[r²SCAN] Ti2HfScSb2 [I4mm]: site magnetic moment (max.) = 0.76 μB, saturation magnetization = 0.00 T, modulus of the electron spin polarization P(E_F) = 0.00 %, FM stabilisation energy against the most favourable competing order = -16 meV per magnetic atom
[r²SCAN] L12 Ni3Mn: site magnetic moment (max.) = 3.54 μB, saturation magnetization = 1.45 T, modulus of the electron spin polarization P(E_F) = 30 %, FM stabilisation energy against the most favourable competing order = 92 meV per magnetic atom [measured: ordered moment = 3.18 μB (powder, for Mn, ordered, W = 0.905, neutron diffraction), saturation magnetisation = 1.09 T (0 K, atomically ordered, absolute saturation)]
[r²SCAN+U+rVV10] Fe9Ca4O17 [P1]: site magnetic moment (max.) = 3.96 μB, saturation magnetization = 0.47 T, modulus of the electron spin polarization P(E_F) = 100 %, FM stabilisation energy against the most favourable competing order = -99 meV per magnetic atom
[r²SCAN+U] VGaF6 [R-3] (remark: the magnetic order is undecided): site magnetic moment (max.) = 1.55 μB, saturation magnetization = 0.24 T, FM stabilisation energy against the most favourable competing order = 0.0 meV per magnetic atom
[r²SCAN] EuLi2GeS4 [I-42m] (remark: the magnetic order is undecided): site magnetic moment (max.) = 6.87 μB, saturation magnetization = 0.00 T, FM stabilisation energy against the most favourable competing order = 0.0 meV per magnetic atom
[r²SCAN] Ti4CoSe8 [C2/m] (remark: the magnetic order is undecided): site magnetic moment (max.) = 1.90 μB, saturation magnetization = 0.06 T, modulus of the electron spin polarization P(E_F) = 28 %, FM stabilisation energy against the most favourable competing order = 3 meV per magnetic atom
[r²SCAN+U] SrNi2P2O8 [P-1]: site magnetic moment (max.) = 1.71 μB, saturation magnetization = 0.00 T, FM stabilisation energy against the most favourable competing order = -3 meV per magnetic atom
[r²SCAN+U] trirutile CoSb2O6: site magnetic moment (max.) = 2.61 μB, saturation magnetization = 0.00 T, FM stabilisation energy against the most favourable competing order = -4 meV per magnetic atom [measured: ordered moment = 3.3 μB (powder, for Co, neutron diffraction)]
[r²SCAN+rVV10] Co2ZnSn [Fm-3m]: site magnetic moment (max.) = 0.87 μB, saturation magnetization = 0.00 T, modulus of the electron spin polarization P(E_F) = 0.00 %, FM stabilisation energy against the most favourable competing order = -31 meV per magnetic atom
[r²SCAN] Mo2Y2O7 [Fd-3m]: site magnetic moment (max.) = 1.14 μB, saturation magnetization = 0.34 T, modulus of the electron spin polarization P(E_F) = 100 %, FM stabilisation energy against the most favourable competing order = 31 meV per magnetic atom
[r²SCAN] Mn5As4 [Cmc21]: site magnetic moment (max.) = 3.99 μB, saturation magnetization = 0.28 T, modulus of the electron spin polarization P(E_F) = 7 %, FM stabilisation energy against the most favourable competing order = -107 meV per magnetic atom
[r²SCAN] Fe2ZnCu6Pb3S12 [I-4] (remark: the magnetic order is undecided): site magnetic moment (max.) = 3.38 μB, saturation magnetization = 0.18 T, modulus of the electron spin polarization P(E_F) = 19 %, FM stabilisation energy against the most favourable competing order = 4 meV per magnetic atom
[r²SCAN+U] MgCrSi4O10 [P4/ncc] (remark: the magnetic order is undecided): site magnetic moment (max.) = 3.08 μB, saturation magnetization = 0.00 T, FM stabilisation energy against the most favourable competing order = 0.0 meV per magnetic atom
[r²SCAN] ThCr2Si2-type Co2BaAs2: site magnetic moment (max.) = 1.12 μB, saturation magnetization = 0.00 T, modulus of the electron spin polarization P(E_F) = 0.00 %, FM stabilisation energy against the most favourable competing order = -8 meV per magnetic atom
[r²SCAN] Ni7Cu2 [I4/mmm] (remark: the magnetic order is undecided): site magnetic moment (max.) = 0.82 μB, saturation magnetization = 0.58 T, modulus of the electron spin polarization P(E_F) = 69 %, FM stabilisation energy against the most favourable competing order = 1 meV per magnetic atom
[r²SCAN+rVV10] Ni6AlTe2 [I4mm] (remark: the magnetic order is undecided): site magnetic moment (max.) = 0.24 μB, saturation magnetization = 0.00 T, modulus of the electron spin polarization P(E_F) = 0.00 %, FM stabilisation energy against the most favourable competing order = 0.0 meV per magnetic atom
[r²SCAN+U] V3Mg3CuKO12 [C2/c]: site magnetic moment (max.) = 0.67 μB, saturation magnetization = 0.00 T, FM stabilisation energy against the most favourable competing order = -0.5 meV per magnetic atom
[r²SCAN] Mn2RaAs2 [I4/mmm]: site magnetic moment (max.) = 3.97 μB, saturation magnetization = 0.00 T, FM stabilisation energy against the most favourable competing order = -432 meV per magnetic atom
[r²SCAN+U] NiSeO4·H2O [C2/c]: site magnetic moment (max.) = 1.72 μB, saturation magnetization = 0.00 T, FM stabilisation energy against the most favourable competing order = -4 meV per magnetic atom
[r²SCAN] IrLi4O4 [I4/m]: site magnetic moment (max.) = 1.26 μB, saturation magnetization = 0.00 T, FM stabilisation energy against the most favourable competing order = -9 meV per magnetic atom
[r²SCAN] Mn4N3 [I4/mmm]: site magnetic moment (max.) = 3.33 μB, saturation magnetization = 0.13 T, modulus of the electron spin polarization P(E_F) = 47 %, FM stabilisation energy against the most favourable competing order = -198 meV per magnetic atom
[r²SCAN] Ga5Gd3O12 garnet (remark: the magnetic order is undecided): site magnetic moment (max.) = 6.88 μB, saturation magnetization = 0.00 T, FM stabilisation energy against the most favourable competing order = -1 meV per magnetic atom
[r²SCAN] IrCaF6 [R-3] (remark: the magnetic order is undecided): site magnetic moment (max.) = 0.52 μB, saturation magnetization = 0.10 T, FM stabilisation energy against the most favourable competing order = 0.0 meV per magnetic atom
[r²SCAN] InCu4Gd [F-43m]: site magnetic moment (max.) = 7.07 μB, saturation magnetization = 0.00 T, modulus of the electron spin polarization P(E_F) = 0.00 %, FM stabilisation energy against the most favourable competing order = -8 meV per magnetic atom [measured: ordered moment = 6.9 μB (for Gd, 2 K, hot-neutron powder diffraction)]
[r²SCAN] Cr4InCuTe8 [F-43m]: site magnetic moment (max.) = 3.17 μB, saturation magnetization = 0.37 T, modulus of the electron spin polarization P(E_F) = 58 %, FM stabilisation energy against the most favourable competing order = 5 meV per magnetic atom
[r²SCAN] CoFeTiSi [F-43m]: site magnetic moment (max.) = 1.18 μB, saturation magnetization = 0.00 T, modulus of the electron spin polarization P(E_F) = 0.00 %, FM stabilisation energy against the most favourable competing order = -32 meV per magnetic atom [measured: saturation moment per atom = 0.3108 μB (magnetometry)]
[r²SCAN] Re2V13 [P-1] (remark: the magnetic order is undecided): site magnetic moment (max.) = 0.37 μB, saturation magnetization = 0.06 T, modulus of the electron spin polarization P(E_F) = 5 %, FM stabilisation energy against the most favourable competing order = 1 meV per magnetic atom
[r²SCAN] Zr2Fe2Ca3SiO12 [I41/acd]: site magnetic moment (max.) = 3.67 μB, saturation magnetization = 0.00 T, FM stabilisation energy against the most favourable competing order = -21 meV per magnetic atom
[r²SCAN+U] Na2LiMnCO7P [P1]: site magnetic moment (max.) = 4.24 μB, saturation magnetization = 0.00 T, FM stabilisation energy against the most favourable competing order = -3 meV per magnetic atom
[r²SCAN] Fe4Al [I4/m]: site magnetic moment (max.) = 2.64 μB, saturation magnetization = 1.91 T, modulus of the electron spin polarization P(E_F) = 33 %, FM stabilisation energy against the most favourable competing order = 91 meV per magnetic atom
[r²SCAN] Cr3Mo [Cmcm]: site magnetic moment (max.) = 2.61 μB, saturation magnetization = 0.02 T, modulus of the electron spin polarization P(E_F) = 5 %, FM stabilisation energy against the most favourable competing order = -217 meV per magnetic atom
[r²SCAN] CoTeO4 [P21/c]: site magnetic moment (max.) = 2.57 μB, saturation magnetization = 0.00 T, FM stabilisation energy against the most favourable competing order = -23 meV per magnetic atom